Calculated properties

Within Stillinger-Weber (force field), zinc-blende GaN [F-43m] is found to have a cell volume per atom of 11.5 Å^3/atom. In experiments on GaN (P63mc), the volume is 11.52 Å³/atom (diffraction).
Sc<sub>4</sub>Al<sub>3</sub>N<sub>7</sub> [R-3m] (14% unlike-species pairs, R-3m ordering) was studied in MACE-MPA-0 (machine-learned potential), where its cell volume per atom equals 10.2 Å^3/atom.